r2SCAN+rVV10 run on MnVO4 (P21/c) finished: average volume per atom = 9.5 Å^3/atom
GGA-PBE run on Zr2Ta3B3N2 (Cmcm) finished: average volume per atom = 11.7 Å^3/atom
r2SCAN+rVV10 run on Li5BiI2 (P3m1) finished: average volume per atom = 25.9 Å^3/atom
GGA-PBE run on TiMn2Si6 (C222) finished: average volume per atom = 12.3 Å^3/atom
r²SCAN run on Sc2Ni2Sn (P4/mbm) finished: average volume per atom = 16.8 Å^3/atom; vs experiment: volume = 17.00 Å³/atom (diffraction)
GGA-PBE run on double perovskite barium magnesium rhenium oxide finished: average volume per atom = 13.5 Å^3/atom; vs experiment: volume = 13.21 Å³/atom (diffraction)
r2SCAN+rVV10 run on PtSe2Br6 (P-1) finished: average volume per atom = 29.9 Å^3/atom
r2SCAN+rVV10 run on K4Zn3Ga2Sb3 (P-6m2) finished: average volume per atom = 30.2 Å^3/atom
r2SCAN+rVV10 run on AcICl3 (P21) finished: average volume per atom = 31.4 Å^3/atom
GGA-PBE run on BaCa2FeTe4I (I4/mcm) finished: average volume per atom = 32.5 Å^3/atom
r2SCAN+rVV10 run on Rb6NaO2I (Fm-3m) finished: average volume per atom = 35.9 Å^3/atom
r2SCAN+rVV10 run on SnGeF8 (Cmmm) finished: average volume per atom = 11.8 Å^3/atom
GGA-PBE run on Cs2BaBr4 (I-42d) finished: average volume per atom = 41.2 Å^3/atom
r2SCAN+rVV10 run on thallium monosulfide (P-62m) finished: average volume per atom = 28.8 Å^3/atom; vs experiment: TlS (I4/mcm): volume = 25.76 Å³/atom (diffraction)
r2SCAN+rVV10 run on GeC6F3 (P1), NSP calculation finished: average volume per atom = 12.8 Å^3/atom
r²SCAN run on Fe4Pt (R-3m) finished: average volume per atom = 12.7 Å^3/atom